Formula & Symmetry & System & experimental value & Theory & Remark & Result \\
\hline
D022 Al₃Nb & #139 & - & - & r2SCAN0 & - & formation energy -0.60 eV per atom \\
triclinic NaP₂S₆Yb & #2 & - & - & rVV10 & - & spin moment of Yb 0.55 μB \\
chalcopyrite P₂SnZn & - & - & - & PBE+D3 & the highest of several in any direction & LO phonon at Γ 355 cm⁻¹ \\
chalcopyrite ZnSiAs2 & I-42d & - & band gap 1.74 eV (chalcopyrite, 300 K) & HSE06 & - & calculated band gap 1.78 eV \\
rhombohedral Cr₂O₁₂S₃ & #148 & - & - & r²SCAN & - & spin moment of Cr 2.41 μB \\
PbTaSe2 & P-6m2 & - & a = 3.44, c = 9.35 Å (diffraction) & revPBE & - & lattice constant a 3.506 Å; lattice constant c 9.587 Å \\
nantokite (ClCu) & - & - & band gap 3.35 eV (298 K, direct) & revPBE & - & calculated band gap 0.56 eV \\
orthorhombic In₂Te₃ & #44 & at the r2SCAN+rVV10 geometry & In2Te3 (α, F-43m): band gap 1.1 eV (298 K) & B3LYP & - & calculated band gap 1.22 eV \\
orthorhombic BiO₉SmW₂ & #62 & with r2SCAN cell and atomic positions & - & CAM-B3LYP & 4f levels left out & calculated least direct gap 7.51 eV \\
zinc-blende BP & F-43m & - & highest zone-centre phonon 794 cm⁻¹ (zinc blende, 300 K, Raman scattering) & PET-OMAD, harmonic, on a structure that the potential relaxed and DFT didn't & without LO-TO splitting & highest zone-center phonon frequency 793 cm⁻¹ \\
monoclinic Cu₂GeS₃ & - & - & formation enthalpy -213.7 kJ/mol, or -0.3691 eV/atom (298 K, EMF with Cu4RbCl3I2 solid electrolyte) & r2SCAN+D4 & - & formation energy -0.41 eV per atom \\
cubic CoS₂ & #205 & - & volume 14.16 Å³/atom (295 K, diffraction) & BEEF-vdW & - & volume 14.3 Å³ per atom \\
rhombohedral BO₂Rb & #167 & - & volume 16.12 Å³/atom (293 K, diffraction) & PBE & - & volume 17.1 Å³ per atom \\
cubic O₇P₂Si & #205 & - & highest zone-centre phonon 1234 cm⁻¹ (cubic, polycrystal, Ag mode, Raman spectroscopy) & r2SCANh & without LO-TO splitting & highest zone-center phonon frequency 1381 cm⁻¹ \\
Li2In2GeS6 & Cc & - & a = 12.165, b = 7.084, c = 12.131 Å (single crystal, 296 K, single-crystal diffraction, on the paper's own axes) & PBE0 & - & lattice constant a 12.300 Å; lattice constant b 7.179 Å; lattice constant c 12.244 Å; cell angle β 109.97 degrees \\
rhombohedral AgO₃Ta & #161 & - & volume 12.10 Å³/atom (diffraction) & BEEF-vdW & - & volume 12.7 Å³ per atom \\
monoclinic CuMnO₂ & #12 & - & - & PBE+U & - & formation energy -1.47 eV per atom \\
Ba5(BO3)3F & Pnma & - & volume 16.12 Å³/atom (293 K, diffraction) & r2SCAN+D3 & - & volume 16.0 Å³ per atom \\
ilmenite NiO₃Ti & #148 & - & - & RPBE & - & highest phonon at Γ with LO-TO splitting 678 cm⁻¹ \\
hcp Gd & - & - & shear modulus 22.3 GPa (hcp, 293 K), Young's modulus 56.2 GPa, Poisson's ratio 0.26 (hcp), C11 66.67 GPa (hexagonal, single crystal, 298 K), C12 25.6 GPa (hexagonal, single crystal, 298 K), C13 20.7 GPa (hexagonal, single crystal, 298 K) & LDA & - & isotropic shear modulus 24.8 GPa; isotropic Young's modulus 62.0 GPa; isotropic Poisson's ratio 0.251; elastic constant C11 79.4 GPa; elastic constant C12 28.8 GPa; elastic constant C13 18.9 GPa \\
beta-FeSi₂ & - & - & - & r2SCAN+D4 & - & spin moment of Fe 0.00 μB \\
monoclinic Al₄CaO₇ & #15 & - & volume 12.40 Å³/atom (diffraction) & HSEsol & - & volume 12.2 Å³ per atom \\
tetragonal SeTl & - & - & formation enthalpy -61.1 kJ/mol (tetragonal, 298 K) & revPBE+D3 & - & formation energy -0.27 eV per atom \\
YGa2 & P6/mmm & - & a = 4.217, c = 4.111 Å (diffraction) & HSE06 & - & lattice constant a 4.189 Å; lattice constant c 4.144 Å \\
orthorhombic CsCu₂I₃ & #63 & - & a = 10.548, b = 13.172, c = 6.097 Å (diffraction, on the paper's own axes) & BLYP & it relaxed far from the starting structure & lattice constant a 11.808 Å; lattice constant b 15.410 Å; lattice constant c 5.706 Å \\
orthorhombic AgCd₂GaS₄ & #31 & with r2SCAN cell and atomic positions & band gap 2.28 eV (single crystal, 297 K, optical absorption edge) & HSE06 & - & calculated band gap 2.22 eV \\
cubic Laves phase HfZn₂ & - & - & a = 7.32 Å (diffraction) & PBE & - & lattice constant a 7.349 Å \\
stage-1 C₈Rb & - & - & formation enthalpy -11.6 kcal/mol (298 K) & optB86b-vdW & - & formation energy -0.05 eV per atom \\
L12 HfRh₃ & - & - & - & BLYP & - & net magnetic moment 0.00 μB per atom \\
α-MoO₃ & #62 & - & - & r2SCAN+rVV10 & the highest polar mode's & TO phonon at Γ 1049 cm⁻¹ \\
Ni3Sn-type Al₃La & #194 & - & a = 6.667, c = 4.616 Å (Ni3Sn type, X-ray powder diffraction) & HSE06 & - & lattice constant a 6.719 Å; lattice constant c 4.526 Å \\
corundum-type O₃Ti₂ & - & - & volume 10.53 Å³/atom (diffraction) & MACE-MPA-0 (a learned potential that was trained on PBE), at its own relaxed structure and not DFT's & - & volume 10.6 Å³ per atom \\